DFT results

crystal; space group; case; functional; remark; result; lab value
La2ZnTiO6; R-3, #148; Hf_La center, site fraction 1/6; hybrid DFT (HSE06); -; "calculated largest Eg near the Fermi energy 3.254 eV; calculated energy separation between the highest filled and lowest empty states 0.257 eV; total spin moment ms of the cell 1 μB; largest single-site spin moment (m_max) 0.760 μB"; undoped La2ZnTiO6 (P21/c): band gap = 3.9 eV (powder, diffuse reflectance)
gamma-TeO2; P212121; (001) surface, 8.8 Å film; PET-OMat-S (machine-learned potential); -; surface formation energy 0.45 J m-2; -
C; R-3m; -; DFT-LDA; -; atomic volume 9.0 A^3/atom; C (Fd-3m): volume = 5.67 Å³/atom (313 K, diffraction)
InBP2; R3m, #160; (11-20) surface plane, 3.6 Å thick layer; DFT (PBE); -; electron affinity 4.24 eV; -
ordered W0.5Mo0.5O3; Pmc21, #26; -; DFT (PBE); -; mh* (harmonic average over directions) 1.724 m_e; -
NaCd3; Fm-3m; -; MACE-MPA-0 (machine-learned potential); -; atomic volume 23.3 A^3/atom; -
AlRu; R-3m, #166; -; DFT (PBEsol); -; product of resistivity and electron mean free path along the c direction 5.473 10⁻¹⁶ Ω m²; -
diamond-cubic Ge; Fd-3m, #227; -; GFN1-xTB (tight binding); -; DOS within ~0.4 eV of EF 0.079 states/eV per atom; -
CaN2; I4/mmm, #139; O_N center, site fraction 1/16; MS2; doubtful: it includes the strain energy of another functional's geometry; substitution energy -1.87 eV; -
TiO2-B; -; (100) surface plane, 17.3 Å thick layer; DFT (r2SCAN); -; surface formation energy 0.92 J m-2; TiO2 (rutile, P42/mnm): mean surface energy = 2.2 J/m² (anhydrous surface)
TaGeSi; P3212; (0001) surface, 4.4 Å film; DFT (PBEsol); -; surface formation energy 2.06 J m-2; -
Ge4SnSiN8; P1, #1; neutral v_N center (site 2 of 8), 28-atom cell, μi = μi(pure element); PW91; doubtful: it includes the strain energy of another functional's geometry; E_f 2.14 eV; -